First-principles data

molybdenum tetrafluoride oxide (P2_1/c) by r2SCAN+rVV10 -> formation enthalpy -2.63 eV per atom [experiment: formation enthalpy = -1377 kJ/mol, or -2.379 eV/atom]
Ag24BeSi7O32 (R3) by r2SCAN -> average volume per atom 12.9 Å^3/atom
bismuth aluminum sulfide (BiAlS2) (P2/c), (11-1) face by r2SCAN -> surface formation energy 0.34 J/m²
Cd2Ta2O7 (Fd-3m) by the study of doping limits (r2SCAN, against HSE06's band edges) -> p-type doping limit relative to the valence band maximum 1.61 eV, n-type Fermi-level limit below E_C -0.31 eV
aluminium arsenide (Pbam) by HSE06 -> calculated minimum direct energy gap 2.35 eV [experiment: AlAs (phase not stated): smallest direct gap = 3.13 eV (4 K)]
tin niobium oxide (Sn3Nb7O20) (C2/c), neutral oxygen vacancy (V_O) by r2SCAN -> vacancy-induced change in total magnetic moment -3.52 Bohr magnetons
Sr2HfO4 (P42/ncm), (100) surface by r2SCAN -> surface formation energy 1.13 J/m²
LiMgZnInO4 (I-4m2) by HSE06 -> calculated minimum direct energy gap 4.40 eV
L12 hafnium trialuminide (Pm-3m) by r2SCAN -> total magnetic moment per atom 0.00 Bohr magnetons per atom
hafnium nitride (Hf28N29) (R-3m) by r2SCAN+rVV10 -> formation enthalpy -1.97 eV per atom
Ag2HgSiSe4 (Pmn2_1), elements: metals by r2SCAN+rVV10 -> lowest formation energy of an A_B + B_A antisite defect pair 0.08 eV
zirconium palladium silicide (Zr6Pd16Si7) (R3m), carbon interstitial (C_i) by r2SCAN -> binding energy of an extra carbon atom to the host lattice 1.72 eV, relaxation volume of one C interstitial -2.4 Å³, change in total magnetic moment of the cell on adding one C atom 0.00 Bohr magnetons
nickel gold oxide (Ni9Au2O13) (Cm), (001) face, slab: large by r2SCAN -> r²SCAN adsorption energy of NH3 -2.09 eV
Y2AlO4I (Pbcm) by HSE06 -> calculated minimum direct energy gap 5.00 eV
cadmium(II) sulfide (Imm2) by r2SCAN+rVV10 -> bulk modulus 29 GPa [experiment: CdS (wurtzite, P63mc): bulk modulus = 62 GPa (298 K)]
intermetallic Pd2AuIn (I4/mmm) by r2SCAN -> crystal density 13.07 g/cm³, formation energy ΔE_cp relative to the most competing phases 11 meV/atom, cohesive energy (E_coh) 3.97 eV per atom, density of states at the Fermi level 0.25 per eV per atom
intermetallic LaIn2 (Imma), (011) face by r2SCAN -> surface formation energy 0.73 J/m²
strontium manganese titanium oxide (Sr3Mn2TiO9) (P-3m1) by r2SCAN -> total magnetic moment per atom 0.00 Bohr magnetons per atom
platinum tin selenide (Pt3Sn4Se4) (P1) by r2SCAN+rVV10 -> exfoliation energy normalised by in-plane area 28.4 meV Å⁻², E_exf (no vdW term) 10.8 meV Å⁻²
WTeSe (P-6m2) by r2SCAN+rVV10 -> crystal density 9.35 g/cm³, formation energy ΔE_cp relative to the most competing phases 51 meV/atom, cohesive energy (E_coh) 4.82 eV per atom
WSi2N4 (R3m) by r2SCAN+rVV10 -> formation enthalpy -1.14 eV per atom
TaAu2 (I4/mmm) by revTPSS -> crystal density 18.74 g/cm³, density of states at the Fermi level 0.58 per eV per atom
intermetallic NiPt (R-3m), (02-21) face by r2SCAN -> surface formation energy 2.10 J/m²
nickel indium telluride (Ni6InTe2) (I4mm) by r2SCAN -> modulus of elasticity in shear 52 GPa, modulus of elasticity 137 GPa
Nd24C2O35 (P-1) by HSE06 (remark: 4f levels left out) -> calculated VBM–CBM gap 4.58 eV
Nb2BS2 (R-3m) by r2SCAN+rVV10 -> crystal density 5.29 g/cm³, formation energy ΔE_cp relative to the most competing phases 159 meV/atom, cohesive energy (E_coh) 6.23 eV per atom, density of states at the Fermi level 0.33 per eV per atom
GaSiTe (R-3m) by r2SCAN+rVV10 -> average volume per atom 26.6 Å^3/atom
Ruddlesden-Popper distrontium titanate (I4/mmm) by HSE06 -> calculated minimum direct energy gap 3.71 eV, calculated electronic band gap E_g with SOC included 3.52 eV [experiment: band gap = 3.25 eV (powder, photoelectrochemical photocurrent spectrum)]
iron aluminum boride (FeAl2B2) (P4/mbm), (201) face by r2SCAN -> r²SCAN adsorption energy of OH -0.98 eV
NaCl-type lanthanum monotelluride by r2SCAN+rVV10 -> area-averaged γ of the equilibrium crystal shape (ECS) 0.57 J/m², fractional area of the dominant set of symmetry-equivalent faces on the Wulff polyhedron 100 %, flatness of the Wulff construction 1, elongation of the Wulff shape 1, sphericity of the Wulff shape 0.81, ΔE_f (5 nm particle) -1.665 eV per atom
calcium tin telluride (CaSnTe2) (P-3m1), (01-14) face by r2SCAN+rVV10 -> surface formation energy 0.49 J/m²
intermetallic LiPt2Cu3 (Pmmm) by r2SCAN -> bulk modulus 158 GPa